Computed values

According to r2SCAN+D3(BJ), ZrPoTe (P6₃mc) has a reflectivity R(λ = 589 nm) of 26.37 %, an index of refraction at 589 nm of 2.277, an Im(ñ) at 589 nm of 1.277, an index of refraction at 193 nm of 1.447 and an Im(ñ) at 193 nm of 1.591. At the revTPSS level, PtCo₃Al₄ (P4/mmm) shows a reflectivity R(λ = 589 nm) of 45.95 %, an index of refraction at 589 nm of 2.630, an Im(ñ) at 589 nm of 2.507, an index of refraction at 193 nm of 2.181 and an Im(ñ) at 193 nm of 2.329. At the DFT-r2SCAN level, In₅GaAs₃Sb₃ (Pmm2) (-0.75% biaxial strain parallel to (100)) shows a reflectivity R(λ = 589 nm) of 38.88 %, an index of refraction at 589 nm of 3.963, an index of refraction at 193 nm of 0.957 and an Im(ñ) at 193 nm of 2.250. According to DFT-r2SCAN, D022 VAl₃ (I4/mmm) (shear strain of +3.6% between the [100] and [001] directions) has a reflectivity R(λ = 589 nm) of 53.98 %, an index of refraction at 589 nm of 5.292, an Im(ñ) at 589 nm of 2.531, an index of refraction at 193 nm of 1.073 and an Im(ñ) at 193 nm of 3.277. According to DFT-r2SCAN, V5RhGa2 (P-4m2) has a reflectivity R(λ = 589 nm) of 61.08 %, an index of refraction at 589 nm of 3.430 and an index of refraction at 193 nm of 1.358. At the DFT-PBEsol level, Mn₅V₃ (Cmmm) (remark: doubtful) shows a reflectivity R(λ = 589 nm) of 59.41 %, an index of refraction at 589 nm of 4.300, an Im(ñ) at 589 nm of 3.779, an index of refraction at 193 nm of 0.843 and an Im(ñ) at 193 nm of 2.195. According to DFT-PBEsol, ZrCoGe2 (P4/nmm) has a reflectivity R(λ = 589 nm) of 54.26 %, an index of refraction at 589 nm of 2.858, an Im(ñ) at 589 nm of 3.180, an index of refraction at 193 nm of 1.626 and an Im(ñ) at 193 nm of 2.421. According to HSE06+BSE, α-PbO2-type SnO₂ (-4.5% biaxial strain parallel to (100)) has a reflectivity R(λ = 589 nm) of 12.17 % and an index of refraction at 589 nm of 2.071. Experiment gives unstrained SnO2 (rutile, P42/mnm) a refractive index of 2.006. According to MN12-L, CuAu-type NbIr (uniaxial strain ∥ [001]: +2%, transverse dimensions constant) has a reflectivity R(λ = 589 nm) of 55.41 %, an index of refraction at 589 nm of 4.427, an Im(ñ) at 589 nm of 3.203, an index of refraction at 193 nm of 1.218 and an Im(ñ) at 193 nm of 2.754. According to DFT-PBEsol, Al4B2N2As3P (P1) (at 15 GPa) has a reflectivity R(λ = 589 nm) of 32.43 %, an index of refraction at 589 nm of 3.622, an Im(ñ) at 589 nm of 0.277, an index of refraction at 193 nm of 2.144 and an Im(ñ) at 193 nm of 2.661. At the G0W0+BSE level, Li₂BaSiO₄ (I4̄2m) (-2% biaxial strain parallel to (100)) shows a reflectivity R(λ = 589 nm) of 8.148 % and an index of refraction at 589 nm of 1.799. According to DFT-r2SCAN, MgTiCdGa (Pmmm) (-1.5% (010) biaxial strain, out-of-plane dimension fixed) has a reflectivity R(λ = 589 nm) of 48.15 %, an index of refraction at 589 nm of 3.311, an Im(ñ) at 589 nm of 2.638, an index of refraction at 193 nm of 0.826 and an Im(ñ) at 193 nm of 2.594. At the DFT-PBEsol level, Sr₄PbSnS₆ (C2/m) (remark: doubtful: two programs disagree under PBEsol) shows a reflectivity R(λ = 589 nm) of 34.30 %, an index of refraction at 589 nm of 2.829 and an Im(ñ) at 589 nm of 1.601. According to DFT-PBEsol, AuGaS₂ (I4̄2d) has a reflectivity R(λ = 589 nm) of 34.12 % and an index of refraction at 193 nm of 1.986. At the DFT-PBEsol level, La₂Ag₃AlSn₄ (P4̄m2) shows a reflectivity R(λ = 589 nm) of 57.07 %, an index of refraction at 589 nm of 3.218, an Im(ñ) at 589 nm of 3.491, an index of refraction at 193 nm of 1.026 and an Im(ñ) at 193 nm of 2.003. According to LAK, MgSiO₃ post-perovskite (Cmcm) has a reflectivity R(λ = 589 nm) of 7.228 %, an index of refraction at 589 nm of 1.735, an Im(ñ) at 589 nm of 0.000, an index of refraction at 193 nm of 1.937 and an Im(ñ) at 193 nm of 0.043. When MgSiO3 (phase not stated) is measured, the refractive index is 1.65 (at 589 nm). According to SCAN, Nb₅Mo₃ (P4/mmm) has a reflectivity R(λ = 589 nm) of 59.51 %, an index of refraction at 589 nm of 3.515, an Im(ñ) at 589 nm of 3.787, an index of refraction at 193 nm of 0.998 and an Im(ñ) at 193 nm of 3.024. At the DFT-r2SCAN level, TiCoGe (P6̄2m) (at 5 GPa) shows a reflectivity R(λ = 589 nm) of 56.92 %, an index of refraction at 589 nm of 3.553, an Im(ñ) at 589 nm of 3.502, an index of refraction at 193 nm of 1.932 and an Im(ñ) at 193 nm of 2.061. At the DFT-r2SCAN level, WAu₅ (P6̄2m) shows a reflectivity R(λ = 589 nm) of 50.11 %, an index of refraction at 589 nm of 3.676, an Im(ñ) at 589 nm of 2.759 and an Im(ñ) at 193 nm of 2.060. According to DFT-r2SCAN, D022 NbAl3 (I4/mmm) has a reflectivity R(λ = 589 nm) of 53.13 %, an index of refraction at 589 nm of 4.761, an Im(ñ) at 589 nm of 2.728, an index of refraction at 193 nm of 1.555 and an Im(ñ) at 193 nm of 3.364. According to DFT-PBEsol, NaLi2MoO4 (P-421m) has a reflectivity R(λ = 589 nm) of 25.45 %, an index of refraction at 589 nm of 2.937, an Im(ñ) at 589 nm of 0.509, an index of refraction at 193 nm of 1.736 and an Im(ñ) at 193 nm of 1.276. According to DFT-r2SCAN, ZnGeN2 (R-3m) has a reflectivity R(λ = 589 nm) of 47.69 %, an Im(ñ) at 589 nm of 1.663 and an index of refraction at 193 nm of 1.581. When ZnGeN2 (alloy, P63mc) is measured, the refractive index is 2.35 (film, at 632.8 nm, rutile prism coupling). According to DFT-PBEsol, TiCo₂NiSi₅ (P3m1) (uniaxial strain ∥ [112̄0]: +1.6%, transverse dimensions constant) has a reflectivity R(λ = 589 nm) of 49.68 %, an index of refraction at 589 nm of 4.181, an Im(ñ) at 589 nm of 2.529, an index of refraction at 193 nm of 1.624 and an Im(ñ) at 193 nm of 2.728. At the DFT-HSE06 level, CsInBiH (P3m1) (-2% biaxial strain parallel to (0001)) shows a reflectivity R(λ = 589 nm) of 24.51 %, an index of refraction at 589 nm of 2.880, an Im(ñ) at 589 nm of 0.454, an index of refraction at 193 nm of 1.184 and an Im(ñ) at 193 nm of 1.786. At the DFT-PBEsol level, Bi₂Ir₂O₇ pyrochlore shows a reflectivity R(λ = 589 nm) of 16.01 %, an index of refraction at 589 nm of 2.250, an Im(ñ) at 589 nm of 0.393, an index of refraction at 193 nm of 1.699 and an Im(ñ) at 193 nm of 1.639. According to r2SCAN+rVV10, Hf₂TiSe₃Te₃ (P3m1) (remark: doubtful) has a reflectivity R(λ = 589 nm) of 33.54 % and an Im(ñ) at 589 nm of 1.460. According to DFT-PBEsol, Nb3Co2NiSi3 (P3m1) has a reflectivity R(λ = 589 nm) of 53.20 %, an index of refraction at 589 nm of 4.865, an Im(ñ) at 589 nm of 2.679, an index of refraction at 193 nm of 1.446 and an Im(ñ) at 193 nm of 2.623. At the DFT-PBEsol level, Cd4ZnO5 (R3m) (at 8 GPa) shows a reflectivity R(λ = 589 nm) of 15.12 %, an index of refraction at 589 nm of 2.049, an Im(ñ) at 589 nm of 0.600, an index of refraction at 193 nm of 1.936 and an Im(ñ) at 193 nm of 0.655. According to DFT-r2SCAN, Ti₅Mn₃ (P4/mmm) (at the lattice parameters of Zr₅Mn₃) (remark: doubtful) has a reflectivity R(λ = 589 nm) of 45.69 %, an index of refraction at 589 nm of 3.107, an Im(ñ) at 589 nm of 2.453, an index of refraction at 193 nm of 1.131 and an Im(ñ) at 193 nm of 1.715. At the mBEEF level, Hf5Si3 (P63/mcm) (on the lattice of Ti5Si3) shows a reflectivity R(λ = 589 nm) of 51.89 %, an index of refraction at 589 nm of 3.970, an Im(ñ) at 589 nm of 2.882, an index of refraction at 193 nm of 2.278 and an Im(ñ) at 193 nm of 1.983. At the SCAN level, TaP (I4₁md) shows a reflectivity R(λ = 589 nm) of 47.88 %, an index of refraction at 589 nm of 4.186, an Im(ñ) at 589 nm of 2.287, an index of refraction at 193 nm of 2.688 and an Im(ñ) at 193 nm of 2.597. According to rev-vdW-DF2, NiGeOS (P4/nmm) has a reflectivity R(λ = 589 nm) of 37.31 %, an index of refraction at 589 nm of 2.064, an Im(ñ) at 589 nm of 1.944, an index of refraction at 193 nm of 1.906 and an Im(ñ) at 193 nm of 0.964.